formula, space group, system, lab value, functional, remark, result
Cs4Li4PoTe3, I4mm, -, -, r2SCAN, -, V/N 36 A^3/atom
tetragonal V8Te3Se, I4mm, -, -, HSE06+D3(BJ), -, density of states N(E) averaged over approximately E_F ± 0.4 eV 0.536 states/eV per atom; enthalpy of mixing ΔH_mix from the P4/nmm end members V2Se and V2Te 11.52 meV per atom
cubic MoIn4, Im-3m, -, -, PBEsol, -, density of states N(E) averaged over approximately E_F ± 0.2 eV 0.092 states/eV per atom; Voigt–Reuss–Hill shear modulus 52.95 GPa; polycrystalline Young's modulus (Hill) 129.8 GPa; single-crystal elastic constant C11 137.7 GPa; single-crystal elastic constant C12 49.17 GPa; single-crystal elastic constant C44 59.68 GPa
triclinic Al7P4Sb2As, P1, -, -, PBEsol, -, hole effective mass (harmonic mean over directions) 0.361 m_e; Voigt–Reuss–Hill shear modulus 39.02 GPa; polycrystalline Young's modulus (Hill) 99.42 GPa; largest normal-mode wavenumber at the simulation cell's Brillouin-zone center 421.3 cm⁻¹; enthalpy of mixing ΔH_mix from the R3 end members Al7P4Sb3 and Al7P4As3 4.432 meV per atom; ν_VRH 0.274
ZnTe, -, -, volume = 28.22 Å³/atom (diffraction), bond-order (force field), -, V/N 27 A^3/atom
trigonal GaAlNAs, P3m1, at 9 GPa, -, r2SCAN+D3(BJ)-ATM, doubtful, ρ × λ parallel to the c axis 90.31 10⁻¹⁶ Ω m²
TaNb2Mo3Al2, C2, -, -, SevenNet-l3i5 (machine-learned potential), -, Voigt–Reuss–Hill shear modulus 74.70 GPa; polycrystalline Young's modulus (Hill) 197.6 GPa; ν_VRH 0.323; longitudinal sound velocity v_l (polycrystalline) 5.659 km/s; transverse wave speed c_T in a polycrystalline solid 2.895 km/s; θ_D^el 379.3 K
ZrAuCd2, P4/mmm, on the lattice of ZrAuIn2, -, HSE06, -, theoretical E_g 0.0 eV
tetragonal CoPtSi4, P4/mmm, -, -, LAK, -, V/N 14 A^3/atom
trigonal MgLaZn2Ge2, P-3m1, -, -, WC, -, density of states N(E) averaged over approximately E_F ± 0.2 eV 0.331 states/eV per atom
rhombohedral CaHgO2, R-3m, +4.5% uniaxial strain along [11-20], -, r2SCAN, -, strain energy 7.622 meV per atom; uniaxial normal stress (compression negative) 3.212 GPa
CsZnGaF6, P312, -, -, PBEsol, -, V/N 17 A^3/atom
ilmenite-type MgSnO3, R-3, -, -, r2SCAN, without LO-TO splitting, highest-frequency Γ mode without LO–TO splitting 640 cm⁻¹
Hf5Te, C2/m, -, -, r2SCAN, -, formation enthalpy -0.2 eV/atom
orthorhombic Ta5NbN10, Amm2, -, -, PBEsol, -, V/N 13 A^3/atom
InAl3Sb4, P-43m, at 2 GPa, -, PBEsol, -, V/N 29 A^3/atom
tetragonal Sc2PdZn, P4/mmm, -, -, PET-OMat-S (machine-learned potential), -, largest normal-mode wavenumber at the simulation cell's Brillouin-zone center 250.9 cm⁻¹
VAsO5, P4/nmm, -, -, PET-OMat-S+D3(BJ) (machine-learned potential), -, Voigt–Reuss–Hill shear modulus 34.66 GPa; polycrystalline Young's modulus (Hill) 87.14 GPa; single-crystal elastic constant C11 213.3 GPa; single-crystal elastic constant C12 71.81 GPa; single-crystal elastic constant C13 29.86 GPa; single-crystal elastic constant C33 39.40 GPa
V4Ni, C2/m, -1.5% biaxial strain in the (001) plane, -, LDA, -, density of states N(E) averaged over approximately E_F ± 0.2 eV 1.224 states/eV per atom
monoclinic In3AlSb2As2, C2, at 1 GPa, -, GLLB-SC, -, theoretical E_g 0.6 eV
tetragonal AgRu7, P4/mmm, -, -, AM05, -, V/N 14 A^3/atom
Pb2CdS2Se, P-3m1, -, -, PET-OMAD-S (machine-learned potential), -, lowest optical-branch frequency at the BZ center (negative for an imaginary mode) 48.61 cm⁻¹
4H-Ge, P6_3/mmc, -2.4% uniaxial strain along [11-20], -, r2SCAN+D3(BJ), -, theoretical E_g 0.2 eV
orthorhombic IrAl5, Pmmm, -, -, HSE06, -, formation enthalpy -0.4 eV/atom
cubic CsRbSiH6, F-43m, -, -, rSCAN, doubtful: it includes the strain energy of another functional's geometry, enthalpy of mixing ΔH_mix from the Fm-3m end members Cs2SiH6 and Rb2SiH6 5.513 meV per atom
HfV2C2, R-3m, -, -, SevenNet-l3i5 (machine-learned potential), -, lowest optical-branch frequency at the BZ center (negative for an imaginary mode) 161.4 cm⁻¹
tetragonal LaNiP, I4_1md, -, -, PBEsol, -, single-crystal elastic constant C33 198.0 GPa; single-crystal elastic constant C44 50.54 GPa; ν_VRH 0.302; longitudinal sound velocity v_l (polycrystalline) 5.276 km/s; transverse wave speed c_T in a polycrystalline solid 2.811 km/s; θ_D^el 353.9 K
cubic LaRu, Pm-3m, -, -, HSE06, -, V/N 22 A^3/atom
ε-Au3In, -, -, volume = 17.98 Å³/atom (diffraction), rMS-RPBEl, -, V/N 18 A^3/atom
tetragonal Pt5GaP, P4/mmm, -, -, HSEsol, -, V/N 15 A^3/atom
tetragonal TiWGeSi3, P4mm, -, -, BEEF-vdW, -, density of states N(E) averaged over approximately E_F ± 0.2 eV 0.344 states/eV per atom
Mg2NH, R-3m, -, -, PBEsol, -, formation enthalpy -0.6 eV/atom